## trigonal Mg3Sb2
r²SCAN, corrected for spin-orbit coupling results
formation energy per atom: -0.50 eV/atom
expt.: formation enthalpy -68.1 kcal/mol

## Cs2AgInCl6 double perovskite in Fm-3m
PBE results
formation energy per atom: -1.43 eV/atom

## CsBa2SnS4Cl in P21/c
vdW-DF2 results
formation energy per atom: -1.76 eV/atom

## PtSe2 in P-3m1
LAK results
formation energy per atom: -0.43 eV/atom

## CsCuS6 in P-1
rVV10 results
formation energy per atom: -0.38 eV/atom

## B4C in Cm
BEEF-vdW, with its ensemble's spread results
formation energy per atom: -0.11 eV/atom
expt.: B4C (R-3m): formation enthalpy -0.147 eV/atom (298.15 K)

## cubic Cs2NaFeCl6
vdW-DF-cx results
formation energy per atom: -1.68 eV/atom

## tetragonal FeTe in P4/nmm
HSE06+D3 results
remark: D3 may have made this false
formation energy per atom: -0.36 eV/atom

## NdTe2 in P4/nmm
revTPSS results
formation energy per atom: -1.36 eV/atom

## CeTe3 in Cmcm
revTPSS results
formation energy per atom: -1.04 eV/atom

## antifluorite Li2Te
revPBE results
formation energy per atom: -1.04 eV/atom
expt.: formation enthalpy -85 kcal/mol (298 K)

## HgCr2S4 in Fd-3m
r²SCAN+rVV10 results
formation energy per atom: -0.86 eV/atom

## Cs2Ag2TiS4 in P42/mcm
RPBE results
formation energy per atom: -0.99 eV/atom

## SrBi2Nb2O9 in Cmc21
r²SCAN+D3 results
formation energy per atom: -2.52 eV/atom

## Ir2S3 in Pbcn
PBE results
formation energy per atom: -0.37 eV/atom
expt.: formation enthalpy -244.5 kJ/mol (298 K)

## chalcopyrite CuGaS2
MS2 results
formation energy per atom: -0.55 eV/atom

## LiCrGe2O6 pyroxene
BEEF-vdW results
formation energy per atom: -1.82 eV/atom

## skutterudite IrSb3
r2SCAN results
formation energy per atom: -0.41 eV/atom
expt.: formation enthalpy -182 kJ/mol (powder, high-temperature direct synthesis calorimetry)

## potassium red bronze (KMo3O9)
revPBE+D3 results
formation energy per atom: -1.88 eV/atom

## Li2In2SiS6 in Cc
rVV10 results
formation energy per atom: -0.91 eV/atom

## CsYCdSe3 in Cmcm
MS2 results
formation energy per atom: -1.47 eV/atom

## olivine-type LiNiPO4
PBE+U results
formation energy per atom: -2.27 eV/atom

## BaSO4 in Pnma
PBEsol results
formation energy per atom: -2.35 eV/atom
expt.: formation enthalpy -1466.5 kJ/mol (298.15 K, precipitated)

## Nb2AlC MAX phase
revPBE+D3 results
formation energy per atom: -0.54 eV/atom

## SrO2 in I4/mmm
r²SCAN0 results
formation energy per atom: -2.06 eV/atom
expt.: formation enthalpy -633.4 kJ/mol, or -2.188 eV/atom (298 K)

## skutterudite CeFe4P12
MS2 results
formation energy per atom: -0.63 eV/atom

## K2CuNbS4 in Fddd
RPBE results
formation energy per atom: -1.06 eV/atom

## tetragonal LaOCl in P4/nmm
r²SCAN0 results
formation energy per atom: -3.60 eV/atom
expt.: formation enthalpy -1005 kJ/mol, or -3.471 eV/atom (powder, 298 K, LaCl3 hydrolysis equilibrium with La solution calorimetry)

## C15 HfCo2 in Fd-3m
HSE06 results
formation energy per atom: -0.17 eV/atom
expt.: formation enthalpy -0.408 eV per atom (by direct synthesis calorimetry)

## tetragonal CeC2 in I4/mmm
r²SCAN+rVV10 results
formation energy per atom: -0.31 eV/atom
expt.: formation enthalpy -97.069 kJ/mol (298 K)

## CsSbSe2 in P21/c
r²SCAN+rVV10, corrected for spin-orbit coupling results
formation energy per atom: -0.84 eV/atom

## tetragonal SrC2 in I4/mmm
OFR2 results
formation energy per atom: -0.09 eV/atom
expt.: formation enthalpy -75 kJ/mol (298 K)